First-principles data

[DFT (r2SCAN)] Sr₆CN₂Te (space group P4/mmm): enthalpy of formation = -0.52 eV per atom
[HSE06@PBE] HfZrSn2S8 (space group C2/m), -0.5% uniaxial strain along [010]: calculated minimum direct band gap = 1.218 eV
[DFT (r2SCAN)] Na₂FeCr₃O₈ (space group C2/m): maximum atom-resolved spin moment = 4.000 μ_B
[DFT (PBEsol)] K₂Be₂AsP (space group P6̄m2) (remark: without LO-TO splitting): highest Γ-point phonon frequency = 588 cm-1
[r2SCAN+rVV10] WC-type TaC (space group P6̄m2): electronic density of states near the Fermi level (within about 0.2 eV) = 0.803 states/eV per atom, average vF = 3.767 10⁵ m/s
[EAM (force field)] TaCoCu (space group Cmcm), +1.5% shear strain between [001] and [010]: E_strained − E_unstrained = 0.457 meV/atom, shear stress = 0.744 GPa
[GLLB-SC] SnSi4Ge5 (space group I-4), -0.8% uniaxial strain along [001]: me* = 0.27 mₑ
[DFT (PBEsol)] Rb₄GaTaF₁₂ (space group P3̄m1): total (electronic + ionic) dielectric constant = 7.0
[PW91] Zr₂HfC₃ (space group P3̄m1), on the lattice of Zr2TiC3: electronic density of states near the Fermi level (within about 0.2 eV) = 0.142 states/eV per atom
[EAM (force field)] Fe₃Ni₂ (space group P4/mmm), +2% biaxial strain in the (001) plane (remark: doubtful: it relaxed to a cell whose proportions differ from the given one's by over 8%): mean atomic volume = 10.7 Å3/atom
[DFT (LDA)] Co₅Cu (space group P6̄2m), +1.2% uniaxial strain along [1-100]: electronic density of states near the Fermi level (within about 0.2 eV) = 0.824 states/eV per atom, spin polarisation near the Fermi level = -59.53 %, maximum atom-resolved spin moment = 1.542 μ_B
[DFT (LDA)] TaV₃C₄ (space group Pm3̄m): electronic density of states near the Fermi level (within about 0.2 eV) = 0.538 states/eV per atom
[DFT (PBE)] NbMnP (space group Pnma), -3% uniaxial strain along [010], other dimensions held: mean nearest-neighbour (NN) spacing = 2.362 Å, shortest Mn–neighbor distance in the first coordination shell = 2.264 Å, maximum first-shell bond length around manganese = 2.918 Å
[DFT (PBEsol)] FeB-type YNi, +2.25% biaxial strain in the (100) plane: length of lattice vector a = 6.841 Å, cell length b = 4.158 Å, unit cell dimension c = 5.520 Å, ρ = 6.244 g/cm³, mean nearest-neighbour (NN) spacing = 2.678 Å, shortest Ni–neighbor distance in the first coordination shell = 2.537 Å; vs measured: YNi (Pnma): a = 7.12 Å (single crystal, single-crystal rotation and Weissenberg X-ray photographs, on the paper's own axes)
[DFT (r2SCAN)] SiC (space group P63/mmc): electronic density of states near the Fermi level (within about 0.2 eV) = 0.088 states/eV per atom, energy per atom referenced to the R3m structure = 850.9 meV/atom
[DFT (PBE)] AlCu (space group Pmmn), +1.2% biaxial strain in the (010) plane: electronic density of states near the Fermi level (within about 0.2 eV) = 0.269 states/eV per atom, average vF = 8.389 10⁵ m/s, E_strained − E_unstrained = 2.041 meV/atom, mean biaxial stress (tension positive) = 1.765 GPa
[PET-OMat-S (machine-learned potential)] Tl2Te5 (space group I4/m): enthalpy of formation = -0.05 eV per atom
[MACE-MPA-0 (machine-learned potential)] AlGaCO (space group R3m), at 20 GPa: lowest optical phonon frequency at Γ (imaginary shown as negative) = 124.9 cm-1
[PET-MAD-S 1.6 (machine-learned potential)] Nb₂CN (space group R3̄m), +0.8% uniaxial strain along [0001] (remark: without LO-TO splitting): highest Γ-point phonon frequency = 610 cm-1
[DFT (PBE)] Pb₂TiTaO₆ (space group P4/mmm), +1.6% uniaxial strain along [110]: mean atomic volume = 13.2 Å3/atom
[DFT (r2SCAN)] Ba2CoMoO6 (space group Fm-3m), at 10 GPa: length of lattice vector a = 7.900 Å, ρ = 7.081 g/cm³, mean nearest-neighbour (NN) spacing = 2.105 Å, shortest O–neighbor distance in the first coordination shell = 1.919 Å, maximum first-shell bond length around oxygen = 2.031 Å, relative volume change = -5.751 %; vs measured: Ba2CoMoO6 (Fm-3m) at ambient pressure: a = 8.088 Å (295 K, powder X-ray diffraction)
[DFT (PBEsol)] Fe3Mn6GeSi2 (space group P-3m1), -2.25% biaxial strain in the (0001) plane, other dimensions held: electronic density of states near the Fermi level (within about 0.4 eV) = 0.935 states/eV per atom, spin polarisation near the Fermi level = 6.87 %, maximum atom-resolved spin moment = 1.946 μ_B, mean biaxial stress (tension positive) = -16.16 GPa
[GFN1-xTB (tight binding)] ordered Ge₀.₇₅Sn₀.₂₅ (space group P4̄m2): elastic stiffness constant C44 = 33.38 GPa, Poisson's ratio (Voigt–Reuss–Hill average) = 0.322, HV (empirical estimate) = 4.203 GPa, polycrystalline P-wave velocity = 4.449 km/s, transverse sound velocity vt of the polycrystalline aggregate = 2.279 km/s, ΘD (elastic) = 256.3 K
[DFT (PBEsol)] K₂HF (space group P4/mmm), +2% biaxial strain in the (110) plane: me* = 0.73 mₑ